Computed values

BaSrBiSbO6 (R3) was studied in r2SCAN meta-GGA, where its bandgap pressure coefficient α$_{P}$ equals 22.3 meV/GPa, its calculated bandgap volume deformation potential α$_{V}$ equals -2.87 eV, its calculated V(∂E$_{g}$^dir/∂V) equals -4.03 eV and its inverse volume compressibility equals 129 GPa.
NiIn2Se4 (P1) was studied in r²SCAN+rVV10, where its bandgap pressure coefficient α$_{P}$ equals -41.9 meV/GPa, its calculated bandgap volume deformation potential α$_{V}$ equals 1.61 eV, its calculated V(∂E$_{g}$^dir/∂V) equals 1.06 eV, its fractional change in magnetic moment per fractional change in volume equals 0.23 and its inverse volume compressibility equals 38.4 GPa.
Within r2SCAN meta-GGA, LaOF (Pnma) is found to have a bandgap pressure coefficient α$_{P}$ of 21.2 meV/GPa, a calculated bandgap volume deformation potential α$_{V}$ of -2.63 eV, a calculated V(∂E$_{g}$^dir/∂V) of -2.64 eV and an inverse volume compressibility of 124 GPa.
Within r²SCAN+rVV10, Hg$_{2}$TeBr$_{3}$ (P2$_{1}$/c) is found to have a bandgap pressure coefficient α$_{P}$ of -50.3 meV/GPa, a calculated bandgap volume deformation potential α$_{V}$ of 1.01 eV, a calculated V(∂E$_{g}$^dir/∂V) of 0.17 eV and an inverse volume compressibility of 20.1 GPa.
IrRuLaBa$_{3}$O$_{9}$ (P6$_{3}$mc) was studied in r2SCAN meta-GGA, where its bandgap pressure coefficient α$_{P}$ equals -4.3 meV/GPa, its calculated bandgap volume deformation potential α$_{V}$ equals 0.49 eV, its calculated V(∂E$_{g}$^dir/∂V) equals 0.60 eV, its fractional change in magnetic moment per fractional change in volume equals 1.69 and its inverse volume compressibility equals 116 GPa.
the calcium carbide CaC$_{2}$ (I4/mmm) was studied in r2SCAN meta-GGA, where its bandgap pressure coefficient α$_{P}$ equals -70.0 meV/GPa, its calculated bandgap volume deformation potential α$_{V}$ equals 4.09 eV, its calculated V(∂E$_{g}$^dir/∂V) equals 2.67 eV and its inverse volume compressibility equals 58.4 GPa. When CaC2 (I4/mmm) is measured, the bulk modulus is 62 GPa (CaC2-I, tetragonal, powder, in situ high-pressure XRD).
RuOF$_{2}$ (Immm) was studied in r²SCAN+rVV10, where its bandgap pressure coefficient α$_{P}$ equals -20.9 meV/GPa, its calculated bandgap volume deformation potential α$_{V}$ equals 1.02 eV, its calculated V(∂E$_{g}$^dir/∂V) equals 0.91 eV, its fractional change in magnetic moment per fractional change in volume equals 0.45 and its inverse volume compressibility equals 49.0 GPa.
Within r2SCAN meta-GGA, YTlP$_{2}$S$_{6}$ (P2$_{1}$) is found to have a bandgap pressure coefficient α$_{P}$ of -194 meV/GPa, a calculated bandgap volume deformation potential α$_{V}$ of 4.42 eV, a calculated V(∂E$_{g}$^dir/∂V) of 3.90 eV and an inverse volume compressibility of 22.7 GPa.
Within r2SCAN meta-GGA, Cr$_{4}$SiSe$_{8}$ (F-43m) is found to have a bandgap pressure coefficient α$_{P}$ of -8.4 meV/GPa, a calculated bandgap volume deformation potential α$_{V}$ of 0.47 eV, a calculated V(∂E$_{g}$^dir/∂V) of 0.44 eV, a fractional change in magnetic moment per fractional change in volume of 0.49 and an inverse volume compressibility of 56.0 GPa.
ZnCu$_{2}$SiSe$_{4}$ (I-42m) was studied in r2SCAN meta-GGA, where its bandgap pressure coefficient α$_{P}$ equals 60.1 meV/GPa, its calculated bandgap volume deformation potential α$_{V}$ equals -4.32 eV, its calculated V(∂E$_{g}$^dir/∂V) equals -4.32 eV and its inverse volume compressibility equals 71.9 GPa.
Within r²SCAN+rVV10, the yttrium tin selenide Y$_{2}$SnSe$_{4}$ (Fd-3m) is found to have a bandgap pressure coefficient α$_{P}$ of -100 meV/GPa, a calculated bandgap volume deformation potential α$_{V}$ of 5.09 eV, a calculated V(∂E$_{g}$^dir/∂V) of 3.51 eV and an inverse volume compressibility of 50.8 GPa.
Within r²SCAN+rVV10, 2H-MoSeS (P6$_{3}$mc) is found to have a bandgap pressure coefficient α$_{P}$ of -85.9 meV/GPa, a calculated bandgap volume deformation potential α$_{V}$ of 3.53 eV, a calculated V(∂E$_{g}$^dir/∂V) of -0.77 eV and an inverse volume compressibility of 41.1 GPa.
Within r2SCAN meta-GGA, FeGe$_{4}$P$_{4}$ (P1) is found to have a bandgap pressure coefficient α$_{P}$ of 17.1 meV/GPa, a calculated bandgap volume deformation potential α$_{V}$ of -1.77 eV, a calculated V(∂E$_{g}$^dir/∂V) of -3.16 eV and an inverse volume compressibility of 103 GPa.
the barium calcium sulfide Ba$_{2}$CaS$_{3}$ (P-3m1) was studied in r²SCAN+rVV10, where its bandgap pressure coefficient α$_{P}$ equals -38.9 meV/GPa, its calculated bandgap volume deformation potential α$_{V}$ equals 1.97 eV, its calculated V(∂E$_{g}$^dir/∂V) equals 2.12 eV and its inverse volume compressibility equals 50.7 GPa.
C14H12B2O4 (P21/c) was studied in r²SCAN+rVV10, where its bandgap pressure coefficient α$_{P}$ equals -73.9 meV/GPa, its calculated bandgap volume deformation potential α$_{V}$ equals 0.95 eV, its calculated V(∂E$_{g}$^dir/∂V) equals 0.77 eV and its inverse volume compressibility equals 12.8 GPa.
CuCa$_{2}$TeO$_{6}$ (P2$_{1}$/c) was studied in r2SCAN meta-GGA, where its bandgap pressure coefficient α$_{P}$ equals -11.0 meV/GPa, its calculated bandgap volume deformation potential α$_{V}$ equals 1.51 eV, its calculated V(∂E$_{g}$^dir/∂V) equals 1.51 eV, its fractional change in magnetic moment per fractional change in volume equals -0.05 and its inverse volume compressibility equals 137 GPa.
C$_{12}$H$_{10}$CdN$_{2}$O$_{8}$ (P2/c) was studied in r²SCAN+rVV10, where its bandgap pressure coefficient α$_{P}$ equals -102 meV/GPa, its calculated bandgap volume deformation potential α$_{V}$ equals 2.37 eV, its calculated V(∂E$_{g}$^dir/∂V) equals 2.50 eV and its inverse volume compressibility equals 23.2 GPa.
Within r2SCAN meta-GGA, the lanthanum yttrium oxide LaY$_{3}$O$_{6}$ (C2) is found to have a bandgap pressure coefficient α$_{P}$ of 15.2 meV/GPa, a calculated bandgap volume deformation potential α$_{V}$ of -2.10 eV, a calculated V(∂E$_{g}$^dir/∂V) of -3.00 eV and an inverse volume compressibility of 139 GPa.
Within r²SCAN+rVV10, C$_{14}$H$_{4}$N$_{2}$O$_{8}$Pb$_{2}$ (C2/c) is found to have a bandgap pressure coefficient α$_{P}$ of -35.2 meV/GPa, a calculated bandgap volume deformation potential α$_{V}$ of 0.86 eV, a calculated V(∂E$_{g}$^dir/∂V) of 1.02 eV and an inverse volume compressibility of 24.3 GPa.
Within r²SCAN+rVV10, C$_{20}$H$_{17}$F$_{5}$N$_{2}$O$_{2}$ (P1) is found to have a bandgap pressure coefficient α$_{P}$ of -31.9 meV/GPa, a calculated bandgap volume deformation potential α$_{V}$ of 0.34 eV, a calculated V(∂E$_{g}$^dir/∂V) of 0.38 eV and an inverse volume compressibility of 10.7 GPa.
Within r2SCAN meta-GGA, Ba2SrGe12O27 (C2) is found to have a bandgap pressure coefficient α$_{P}$ of 64.4 meV/GPa, a calculated bandgap volume deformation potential α$_{V}$ of -6.35 eV, a calculated V(∂E$_{g}$^dir/∂V) of -6.36 eV and an inverse volume compressibility of 98.7 GPa.
Within r²SCAN+U, the magnesium iron chromium oxide MgFeCrO$_{4}$ (P4$_{1}$22) is found to have a bandgap pressure coefficient α$_{P}$ of -6.8 meV/GPa, a calculated bandgap volume deformation potential α$_{V}$ of 1.22 eV, a calculated V(∂E$_{g}$^dir/∂V) of 1.22 eV, a fractional change in magnetic moment per fractional change in volume of 0.16 and an inverse volume compressibility of 180 GPa.
the nickel iridium fluoride NiIr$_{2}$F$_{8}$ (C2/m) was studied in r²SCAN+U, where its bandgap pressure coefficient α$_{P}$ equals 3.0 meV/GPa, its calculated bandgap volume deformation potential α$_{V}$ equals -0.32 eV, its calculated V(∂E$_{g}$^dir/∂V) equals -0.70 eV, its fractional change in magnetic moment per fractional change in volume equals 0.19 and its inverse volume compressibility equals 106 GPa.
Na3Co(CO3)2Cl (Fd-3) was studied in r²SCAN+U, where its bandgap pressure coefficient α$_{P}$ equals 12.1 meV/GPa, its calculated bandgap volume deformation potential α$_{V}$ equals -0.66 eV, its calculated V(∂E$_{g}$^dir/∂V) equals -0.77 eV, its fractional change in magnetic moment per fractional change in volume equals -0.01 and its inverse volume compressibility equals 55.1 GPa.
C$_{12}$H$_{28}$N$_{4}$O$_{2}$P$_{2}$ (P-1) was studied in r²SCAN+rVV10, where its bandgap pressure coefficient α$_{P}$ equals -97.8 meV/GPa, its calculated bandgap volume deformation potential α$_{V}$ equals 1.00 eV, its calculated V(∂E$_{g}$^dir/∂V) equals 0.45 eV and its inverse volume compressibility equals 10.3 GPa.
Within r2SCAN meta-GGA, the lithium yttrium tungsten oxide LiYW$_{2}$O$_{8}$ (P2/c) is found to have a bandgap pressure coefficient α$_{P}$ of -0.9 meV/GPa, a calculated bandgap volume deformation potential α$_{V}$ of 0.08 eV, a calculated V(∂E$_{g}$^dir/∂V) of -0.13 eV and an inverse volume compressibility of 83.2 GPa.
Within r²SCAN+rVV10, the silver magnesium indium telluride AgMg$_{2}$InTe$_{4}$ (I-42m) is found to have a bandgap pressure coefficient α$_{P}$ of 72.6 meV/GPa, a calculated bandgap volume deformation potential α$_{V}$ of -2.98 eV, a calculated V(∂E$_{g}$^dir/∂V) of -2.98 eV and an inverse volume compressibility of 41.1 GPa.
Within r2SCAN meta-GGA, LiSb$_{3}$O$_{4}$Br$_{2}$ (Amm2) is found to have a bandgap pressure coefficient α$_{P}$ of -26.5 meV/GPa, a calculated bandgap volume deformation potential α$_{V}$ of 1.24 eV, a calculated V(∂E$_{g}$^dir/∂V) of -1.43 eV and an inverse volume compressibility of 46.8 GPa.
Within r2SCAN meta-GGA, the lanthanum magnesium tantalum nitride LaMg$_{2}$TaN$_{4}$ (Pmn2$_{1}$) is found to have a bandgap pressure coefficient α$_{P}$ of 13.0 meV/GPa, a calculated bandgap volume deformation potential α$_{V}$ of -1.43 eV and an inverse volume compressibility of 110 GPa.
Cu$_{3}$POSe$_{3}$ (Cm) was studied in r2SCAN meta-GGA, where its bandgap pressure coefficient α$_{P}$ equals 45.9 meV/GPa, its calculated bandgap volume deformation potential α$_{V}$ equals -2.25 eV, its calculated V(∂E$_{g}$^dir/∂V) equals -2.15 eV and its inverse volume compressibility equals 49.1 GPa.
the magnesium antimonide Mg$_{3}$Sb$_{2}$ (R-3c) was studied in r²SCAN+rVV10, where its bandgap pressure coefficient α$_{P}$ equals -121 meV/GPa, its calculated bandgap volume deformation potential α$_{V}$ equals 4.50 eV, its calculated V(∂E$_{g}$^dir/∂V) equals 4.50 eV and its inverse volume compressibility equals 37.0 GPa. In the lab, Mg3Sb2 (trigonal CaAl2Si2-type, P-3m1) shows a bulk modulus of 38 GPa (300 K, equation of state fit to powder XRD).
Within r2SCAN meta-GGA, the barium lanthanum tantalum oxide Ba$_{2}$LaTaO$_{6}$ (P2$_{1}$/c) is found to have a bandgap pressure coefficient α$_{P}$ of 12.4 meV/GPa, a calculated bandgap volume deformation potential α$_{V}$ of -1.63 eV, a calculated V(∂E$_{g}$^dir/∂V) of -3.13 eV and an inverse volume compressibility of 131 GPa.